| Crystal | Symmetry | Case | Theory | Remark | Highest zone-center phonon [cm-1] | observed |
|---|---|---|---|---|---|---|
| ZnScS2 | R-3m | - | HISS | without LO-TO splitting | 326 | - |
| Rb2NaInF6 | I4/m | - | DFT-PBEsol | without LO-TO splitting | 497 | - |
| CuGaW2O6 | R3 | +0.8% biaxial strain in the (0001) plane | DFT-PBEsol | without LO-TO splitting | 634 | - |
| Mg2Zn3O5 | Imm2 | - | PET-OMAD-S (machine-learned potential) | without LO-TO splitting | 567 | - |
| In2SeS | P2/m | - | DFT (LDA) | doubtful: it relaxed to a cell whose proportions differ from the given one's by over 8%; without LO-TO splitting | 305 | - |
| cobalt carbodiimide | P63/mmc | -3% biaxial (0001) strain at constant perpendicular cell length | DFT-PBEsol | without LO-TO splitting | 1977 | - |
| stannite Cu2HgGeTe4 | - | - | DFT (LDA) | without LO-TO splitting | 222 | - |
| Ti2W3C5 | Amm2 | - | MACE-MPA-0 (machine-learned potential) | without LO-TO splitting | 625 | - |
| BaSr2Zn | I4/mmm | - | DFT-HSE06 | without LO-TO splitting | 105 | - |
| B19 WIr | - | -2.25% isotropic strain within the (010) plane | rVV10 | without LO-TO splitting | 200 | - |
| Ga4NP2As | Cm | +1.2% isotropic strain within the (001) plane | GFN1-xTB (tight binding) | without LO-TO splitting | 375 | - |
| Sc2PdAu | P4/mmm | - | DFT-HSE06 | without LO-TO splitting | 263 | - |
| Fr2KYCl6 | Fm-3m | - | DFT-PBEsol | without LO-TO splitting | 284 | - |
| LaPdCuZn | R3m | - | DFT-PBEsol | without LO-TO splitting | 206 | - |
| In4Se5S | Cm | -2.4% uniaxial strain along [010] | PET-OMat-S+D3(BJ) (machine-learned potential) | without LO-TO splitting | 282 | - |
| ferroelectric orthorhombic zirconia | - | -1% isotropic strain within the (010) plane | DFT-r2SCAN | without LO-TO splitting | 727 | unstrained ZrO2 (monoclinic, P21/c): highest zone-centre phonon = 753 cm⁻¹ (powder, Raman spectroscopy) |